## Bi₃Se₂S (P-3m1)
DFT-LDA results
remark: doubtful
density of states within about 0.2 eV of the Fermi level: 0.473 states/eV per atom

## YBaAs (I4/mmm), biaxially strained by -2% in the (110) plane
rSCAN results
density of states within about 0.2 eV of the Fermi level: 0.894 states/eV per atom

## TiPt2Pd (P4mm), on the lattice of TiCo2Pd
DFT (PBEsol) results
remark: doubtful
density of states within about 0.2 eV of the Fermi level: 1.005 states/eV per atom
largest spin moment on one atom: 0.049 μB

## antiperovskite RhFe₃N (Pm-3m), biaxially strained by +1% in the (001) plane
DFT (PBE) results
remark: doubtful
density of states within about 0.2 eV of the Fermi level: 0.788 states/eV per atom
spin polarisation near the Fermi level: -55.77 %

## δ′-NbN (P63/mmc)
DFT (PBE) results
density of states within about 0.2 eV of the Fermi level: 0.204 states/eV per atom
mean Fermi velocity: 4.525 10⁵ m/s
Drude plasma energy (mean over directions): 3.292 eV
Drude plasma energy (in the basal plane): 3.069 eV
Drude plasma energy (along c): 3.696 eV
resistivity times mean free path, ρλ (mean over directions): 21.98 10⁻¹⁶ Ω m²
lab value: NbN (Fm-3m): plasma energy = 9.15 eV (film, Drude-Lorentz fit to a published dielectric function), plasma energy = 10.6 eV (film, ellipsometry)

## PbLi₃ (Fm-3m), in the Li₃Au lattice
WC results
density of states within about 0.2 eV of the Fermi level: 0.266 states/eV per atom
mean Fermi velocity: 9.456 10⁵ m/s

## IrPd₃ (Pm-3m)
DFT (PBEsol) results
density of states within about 0.2 eV of the Fermi level: 1.380 states/eV per atom
shear modulus (Hill average): 98.20 GPa
Young's modulus (Hill average): 260.6 GPa
elastic constant C11: 334.8 GPa
elastic constant C12: 208.4 GPa
elastic constant C44: 132.0 GPa

## Li2BC2 (I4/mmm), on the lattice of Ga2BC2
DFT (PBE) results
density of states within about 0.2 eV of the Fermi level: 0.495 states/eV per atom

## fcc Ru
DFT (PBE) results
density of states within about 0.2 eV of the Fermi level: 1.079 states/eV per atom
mean Fermi velocity: 6.846 10⁵ m/s
shear modulus (Hill average): 191.8 GPa
Young's modulus (Hill average): 477.3 GPa
elastic constant C11: 483.0 GPa
elastic constant C12: 225.8 GPa
lab value: Ru (P63/mmc): shear modulus = 191.1 GPa (single crystal, Hill average of measured single-crystal constants), Young's modulus = 414 GPa (static)

## antiperovskite InLa₃N, at 1 GPa
DFT (PBE) results
density of states within about 0.2 eV of the Fermi level: 0.513 states/eV per atom

## MgCuAl2 (Cmcm), +1.5% shear strain between [100] and [010]
DFT (PBE) results
density of states within about 0.2 eV of the Fermi level: 0.275 states/eV per atom
energy relative to the unstrained cell: 0.421 meV/atom
shear stress: 0.518 GPa

## Au₆PdPt (P4/mmm)
WC results
density of states within about 0.2 eV of the Fermi level: 0.441 states/eV per atom